PET-OMat-S (machine-learned potential) run on In3S4 [C2/m] finished: average volume per atom = 24 Å^3/atom; vs experiment: In3S4 (Fd-3m): volume = 22.02 Å³/atom (diffraction)
DFT-PBEsol run on ZnAg4Sr [P-6m2] finished: lowest optical phonon frequency at Γ (imaginary shown as negative) = 55.45 cm^-1